compound & symmetry & system & experiment & functional & remark & cell volume per atom [Å^3/atom] \\
\hline
monoclinic Zr2TiGeO8 & Cm, #8 & (100) in-plane biaxial strain of +1% & - & r2SCAN & - & 13.3 \\
orthorhombic Hf2Ti3SiCN3 & Imm2, #44 & - & - & PBEsol & - & 12.6 \\
tetragonal Sr2HfTaO6 & P4/mcc, #124 & - & - & MACE-MPA-0 (machine-learned potential) & - & 13.7 \\
tetragonal Ca2LaCP & P4mm, #99 & (001) in-plane biaxial strain of -1.5% & - & PBEsol & - & 24.3 \\
tetragonal SrPbZr2O6 & I-42m, #121 & (001) in-plane biaxial strain of -3% & - & MACE-MPA-0 (machine-learned potential) & - & 14.0 \\
trigonal Nb3RuN4 & P3m1, #156 & (0001) in-plane biaxial strain of +1.5% & - & MACE-MPA-0 (machine-learned potential) & doubtful: it relaxed to a cell whose proportions differ from the given one's by over 8% & 11.4 \\
hexagonal Li2PbSi & P63/mmc, #194 & external pressure of 2 GPa & - & PBEsol & - & 20.5 \\
cubic rubidium cadmium fluoride & - & - & - & r2SCAN & - & 17.2 \\
trigonal BiAsSe2 & P3m1, #156 & - & - & PBE+D3(BJ) & - & 25.5 \\
rhombohedral CdFeOS & R3m, #160 & uniaxial [0001] strain of -0.5% & - & PBEsol & - & 13.9 \\
Ni6SiGe2 & P-6 & - & - & PBE & - & 11.8 \\
Pb6S5Se & P-3m1 & +2.4% biaxial strain in the (0001) plane & - & PET-OMat-S (machine-learned potential) & - & 28.1 \\
vacancy-ordered double perovskite Rb2SnBr6 & Fm-3m & +0.5% biaxial strain in the (110) plane & - & PBE & - & 37.2 \\
Ti2N2O & I4/mmm & - & - & PBE & - & 14.3 \\
tetragonal Zn4GeSiO8 & I-4, #82 & uniaxial [110] strain of +1% & - & PBE & - & 12.2 \\
CsCl-type lithium bromide & - & - & LiBr (Fm-3m): volume 20.81 Å³/atom (diffraction) & PBEsol & - & 20.8 \\